Simulation summary

Cu2OF2 (Fddd) by r2SCAN+rVV10 => D_calc 4.29 g/cc, ΔE vs. competing phases 98 meV/atom, cohesive energy Ec 3.92 eV atom⁻¹
FeVO4 (Cc) by r2SCANh => cell volume per atom 10.3 Å³ per atom [expt.: FeVO4 (Cmcm): volume = 11.86 Å³/atom (diffraction)]